Calculated properties

We ran PBEsol+U on the (110) surface of MgZnO2 (P4/mmm) (6.4 Å film) and found that its computed Eg is 1.81 eV. Experiment gives MgZnO2 (alloy, P63mc) a band gap of 4.5 eV (film). We ran SCAN on epsilon-molybdic oxide (remark: doubtful: it includes the strain energy of another functional's geometry) and found that its ΔHf is -2.10 eV atom⁻¹. In experiments on MoO3 (orthorhombic, Pnma), the formation enthalpy is -745 kJ/mol, or -1.93 eV/atom (298 K). We ran DFT-PBE on SnGe (F-43m) and found that its ΔHf is 0.03 eV atom⁻¹. We ran SevenNet-l3i5 (machine-learned potential) on rocksalt neodymium(II) oxide and found that its volume is 16.1 Å³ per atom. We ran DFT-PBE on Ge5Si(11-20) (P3m1) (4.0 Å film, hydrogen-capped) and found that its electron affinity is 3.09 eV. When Li2IrReO6 (R-3) is calculated with DFT-PBEsol, the computed HOMO-LUMO energy gap ΔEHL is 0.143 eV. We ran DFT (LDA) on B6N3AsP2 (P31m) and found that its highest Gamma-point phonon wavenumber of the calculated cell is 981.3 1/cm and its enthalpy of mixing ΔH_mix from the P3m1 end members B2NP and B2NAs is -0.997 meV/atom. When a Nb dopant on a Hf site (site 2 of 2) in Hf2Zr3TaN6 (P3m1) (16.7% Nb) is calculated with DFT (r2SCAN), the length of lattice vector a is 3.116 Å, the c-axis length is 16.49 Å, the average distance from the dopant site to its 6 nearest neighbors is 2.248 Å and the atomic volume change ΔΩ/Ω0 is -0.433 %.